Q: What does r2SCAN+rVV10 give for Ti15S28 in P-3?
A: The volume is 18.8 Å3/atom.

Q: What does r2SCAN+U give for titanium tungsten oxide (Ti22WO48) in No. 10?
A: The volume is 10.7 Å3/atom.

Q: What does DFT (r2SCAN) give for CaSmHf3N5 in R3m?
A: The volume is 12.9 Å3/atom.

Task: estimate the DFT (r2SCAN) result for intermetallic Sc4Ir3Hg3 in No. 123.
Answer: volume 18.9 Å3/atom

Q: What does DFT (r2SCAN) give for Li4Mg24Zn8Hf3O40 in No. 1?
A: The volume is 9.8 Å3/atom.

Task: estimate the hybrid DFT (HSE06) result for Bi12RhTa2ReO28 in P1.
Answer: volume 15.0 Å3/atom

Q: What does DFT (r2SCAN) give for intermetallic MgVRuIr in No. 51?
A: The volume is 14.1 Å3/atom.

Task: estimate the DFT (r2SCAN) result for ScHf3TaC5 in R-3m.
Answer: volume 12.2 Å3/atom

Q: What does DFT (r2SCAN) give for CsTiON in Pbca?
A: The volume is 19.4 Å3/atom.

Task: estimate the r2SCAN+rVV10 result for calcium tin telluride (CaSnTe2) in No. 129.
Answer: volume 31.9 Å3/atom

Task: estimate the DFT (r2SCAN) result for vanadium tungsten nitride (V2W7N10) in No. 25.
Answer: volume 10.8 Å3/atom

Task: estimate the DFT (r2SCAN) result for Zr5C4 in C2/m.
Answer: volume 14.6 Å3/atom

Q: What does DFT (r2SCAN) give for GdCuGe24Si32P5H in P1?
A: The volume is 20.8 Å3/atom.

Task: estimate the DFT (r2SCAN) result for TaNi5Be2 in P4/nmm.
Answer: volume 10.3 Å3/atom

Task: estimate the r2SCAN+rVV10 result for Na2Sn3B3N3Se4 in P321.
Answer: volume 19.8 Å3/atom

Task: estimate the r2SCAN+U result for Ca7BeMn8Te8O48 in P1.
Answer: volume 12.4 Å3/atom

Q: What does DFT (r2SCAN) give for strontium vanadium oxide (Sr5V3O13) in No. 176?
A: The volume is 15.5 Å3/atom.

Q: What does DFT (r2SCAN) give for intermetallic CaIr in No. 221?
A: The volume is 19.4 Å3/atom.

Q: What does DFT (r2SCAN) give for Pb12Ti11MoO35F in No. 99?
A: The volume is 13.0 Å3/atom.

Task: estimate the r2SCAN+U result for CuMn2AlO6 in Ibca.
Answer: volume 9.8 Å3/atom

Q: What does DFT (PBEsol) give for iridium silicide (Ir3Si4) in No. 98?
A: The volume is 14.8 Å3/atom.

Task: estimate the r2SCAN+U result for vanadium oxide (VO2) in No. 63.
Answer: volume 11.9 Å3/atom
Measurements on VO2 (P21/c) find a volume of 9.84 Å³/atom (diffraction).

Task: estimate the DFT (r2SCAN) result for intermetallic Ni3Rh2Pt4Ag2 in No. 166.
Answer: volume 14.3 Å3/atom

Task: estimate the DFT (r2SCAN) result for Pd3Cu2Au10 in Cm.
Answer: volume 16.3 Å3/atom